DFT results

When Zr₂VAg (P4/mmm) is calculated with DFT (r2SCAN), the resistivity times mean free path along worst axis is 27.6 ×10⁻¹⁶ Ω m².
When AgInO2 (3-layer polytype, R-3m) is measured, the smallest direct gap is 3.0 eV (powder, diffuse reflectance). When AgInO2 (R-3m) is measured, the band gap is 2.0 eV. When 2H-AgInO2 (P63/mmc) is calculated with hybrid DFT (HSE06), the calculated least direct gap is 2.52 eV and the calculated band gap with spin-orbit coupling is 1.64 eV.
We ran DFT (r2SCAN) on Pd₂PtCu₆ (C2/m) and found that its elastic constant (C44) is 84.3 GPa, its elastic constant (C55) is 47.0 GPa, its elastic constant (C66) is 75.7 GPa, its elastic constant (C15) is 21.7 GPa, its elastic constant (C25) is 4.7 GPa and its elastic constant (C35) is -30.0 GPa.
We ran DFT (r2SCAN) on Ca₂Au₃Ga₄ (Cmce) and found that its field gradient Vzz (Ca) is -1.76 ×10²¹ V/m², its field gradient's asymmetry (Ca) is 0.62, its quadrupole coupling size (Ca) is 1.74 MHz and its highest NQR line (Ca) is 0.357 MHz.
We ran DFT (r2SCAN) on MgTa₅C₆ (C2/m) and found that its formation energy is -0.6 eV/atom.
When Ca₂MgPd₄Sn₃ (P-4m2) is calculated with DFT (r2SCAN), the width of hyperbolic range is 0.00 eV and the mean interband ε2 from 800 to 2500 nm is 32.
When Rh₂CuSb (I4/mmm) is calculated with DFT (r2SCAN), the mean Bader charge (Rh) is -0.44 e, the mean Bader charge (Cu) is 0.25 e and the mean Bader charge (Sb) is 0.63 e.
When Nb₃Ni₆Al₂ (Im-3m) is calculated with DFT (r2SCAN), the reflectance (450 nm) is 61 %, the reflectance (550 nm) is 63 %, the reflectance (633 nm) is 63 % and the reflectance (650 nm) is 62 %.
We ran DFT (r2SCAN) on Ca₁₂Pd₆Bi (Im-3) and found that its states at the Fermi level per eV per atom of its element (Ca 3d) is 0.41, its states at the Fermi level per eV per atom of its element (Pd 4d) is 0.096, its states at the Fermi level per eV per atom of its element (Bi 6s) is 0.007 and its states at the Fermi level per eV per atom of its element (Bi 6p) is 0.19.
We ran r²SCAN shifted to the HSE06 gap on CaPdScO₄ (C2/c) and found that its refractive index at long wavelengths is 2.36, its electronic permittivity is 5.56, its refractive index at 589 nm is 2.81, its birefringence at long wavelengths is 0.539, its birefringence at 589 nm is 1.300 and its onset of direct absorption at 1 per μm is 2.25 eV.
When Ag2MgF4 (Cmmm) is calculated with hybrid DFT (HSE06), the calculated least direct gap is 3.45 eV and the calculated band gap with spin-orbit coupling is 3.14 eV.
When AuSnP₂ (C2/m) is calculated with DFT (r2SCAN), the interband ε2 (0.5 eV) is 11, the interband ε2 (0.75 eV) is 13, the interband ε2 (1 eV) is 14, the interband ε2 (1.25 eV) is 18, the interband ε2 (1.5 eV) is 18 and the interband ε2 (2 eV) is 16.